Calculated properties

| Compound | Space group | Theory | Remark | Result | experiment |
|---|---|---|---|---|---|
| trigonal CdSnPbCl6 | P312 | PBEsol | doubtful | mean electronic relative permittivity 4.676; long-wavelength refractive index (mean over directions) 2.162 | - |
| cubic SiC2N4 | Pn-3m | PBE | - | mean electronic relative permittivity 2.590; long-wavelength refractive index (mean over directions) 1.609; birefringence (extraordinary less ordinary index) 0.000 | - |
| Ga3AlP2As2 | Pm | PBE | doubtful | mean electronic relative permittivity 11.08; long-wavelength refractive index (mean over directions) 3.329 | - |
| orthorhombic ordered Zr0.5Ti0.5O2 | Pmc2_1 | PBEsol | - | mean electronic relative permittivity 3.819; long-wavelength refractive index (mean over directions) 1.954 | Zr0.5Ti0.5O2 (Pbcn): refractive index 2.2 (film, at 500 nm) |
| monoclinic ordered NbBr2.5Cl1.5 | Cm | PBE+D3(BJ) | doubtful | mean electronic relative permittivity 5.246 | - |
| monoclinic ordered CaBr0.5Cl1.5 | Pm | PBEsol | - | mean electronic relative permittivity 3.000; long-wavelength refractive index (mean over directions) 1.732 | - |
| monoclinic ScInGe2O7 | C2 | PBE | - | mean electronic relative permittivity 3.913; long-wavelength refractive index (mean over directions) 1.978 | - |
| rhombohedral Au3PS3 | R3c | PBEsol | - | mean electronic relative permittivity 10.51; long-wavelength refractive index (mean over directions) 3.242 | - |
| monoclinic ordered In0.4Ga0.6N | C2 | PBEsol | doubtful | mean electronic relative permittivity 7.570; long-wavelength refractive index (mean over directions) 2.751 | - |
| tetragonal Sr2HfTiO6 | P4/mbm | PBEsol | - | mean electronic relative permittivity 5.326 | - |
| sulvanite-type copper niobium sulfide | - | PBE | - | mean electronic relative permittivity 6.355; long-wavelength refractive index (mean over directions) 2.521; birefringence (extraordinary less ordinary index) 0.000 | - |
| YAlO3 | R-3c | LDA | - | mean electronic relative permittivity 4.257; long-wavelength refractive index (mean over directions) 2.063; birefringence (extraordinary less ordinary index) -0.048 | YAlO3 (Pnma): refractive index 1.95, size of the birefringence 0.017 (single crystal, at 589 nm); YAlO3 (orthorhombic distorted perovskite (Pbnm), Pnma): electronic permittivity 3.7 (single crystal, along c, 300 K, spectroscopic ellipsometry) |
| monoclinic Al4SbPAs2 | Pm | PBEsol | doubtful | mean electronic relative permittivity 10.07 | - |
| hexagonal antiperovskite Ba3NSb | - | r2SCAN | doubtful | mean electronic relative permittivity 8.892; long-wavelength refractive index (mean over directions) 2.982 | - |
| NaBiO2 | C2/c | PBE | doubtful | mean electronic relative permittivity 5.281; long-wavelength refractive index (mean over directions) 2.298 | - |
| monoclinic SnPtS2Se2 | Pm | PBE+D3(BJ) | doubtful | mean electronic relative permittivity 16.70; long-wavelength refractive index (mean over directions) 4.087 | - |